DFT results

Compound  Space group  System  experimental value  Theory  Calculated E_g [eV]
hcp ruthenium  -  -  band gap 0 eV (a metal, no gap)  SCAN  0.00
ScGe2SbTe5  P3m1, #156  +1% biaxial strain parallel to (0001)  -  hybrid DFT (HSE06)  0.63
SnTiCa2O6  Pmm2, #25  -  -  DFT-PBEsol  2.56
ordered Ge2.5Si0.5N4  I-4, #82  (001) in-plane biaxial strain of +3%, no out-of-plane cell relaxation  -  HSE06@PBE  2.63